Calculations on Sr2GdOsO6 (space group C2/m, no. 12) with r²SCAN yield a bulk elastic modulus of 148 GPa.
With r²SCAN, we obtain for CsCo3O6 (space group C2/m, no. 12) a volumetric mass density of 4.70 g/cc, a decomposition energy (negative if stable) of -15 meV per atom and a cohesive energy (E_coh) of 4.57 eV per atom.
Calculations on Co2TiGe (space group Fm-3m) with r²SCAN yield a majority-minus-minority spin polarisation of the current of 100 %, a smallest principal plasma frequency of 2.95 eV, a maximum directional plasma frequency ω_p,max of 2.95 eV, a resistivity × mean free path (ρλ) of 26.1 10⁻¹⁶ Ω m², a resistivity–mean free path product along the most favorable axis of 26.1 10⁻¹⁶ Ω m² and a ρλ along the worst axis of 26.1 10⁻¹⁶ Ω m².
Calculations on Cu on Mg's site in Mg3V2O8 (space group Cmce) with the study of a defect (r2SCAN, along one configuration coordinate) yield a full width at half-maximum (FWHM) of the defect-related PL band at 300 K of 0.51 eV and a total Huang-Rhys (HR) factor of the defect centre of 7.0.
Experiment gives Mg2SiO4 (Imma) a shear modulus of 111.6 GPa (wadsleyite (β), anhydrous, ultrasonic interferometry). Experiment gives Mg2SiO4 (Pnma) a Young's modulus of 198 GPa (296 K, from the bulk modulus and Poisson's ratio measured by Chung). Calculations on modified spinel magnesium orthosilicate with r²SCAN yield a shear elastic modulus of 115 GPa and a modulus of elasticity of 283 GPa.
With r²SCAN, we obtain for GdInO3 (space group P63cm) an enthalpy of formation of -2.79 eV per atom.
With r²SCAN, we obtain for kappa-Hf9Mo4Si a volumetric mass density of 12.00 g/cc, a decomposition energy (negative if stable) of 9 meV per atom, a cohesive energy (E_coh) of 6.26 eV per atom and a DOS at E_F of 0.60 per eV per atom.
With HSE06+D3, we obtain for LiGe2N3 (space group Cmc21, no. 36) a volume per atom of 10.7 Å³ per atom.